Computed values

BaMn2O3 (Immm) / r²SCAN+rVV10 / maximum local magnetic moment 3.89 μB / spontaneous magnetization 0.00 T / energy gain of the FM state over the most stable alternative spin configuration -140 meV per magnetic atom [experimental value: ordered moment 4.7 μB (for Mn, roughly, at 3 K, by neutron diffraction, on a powder)]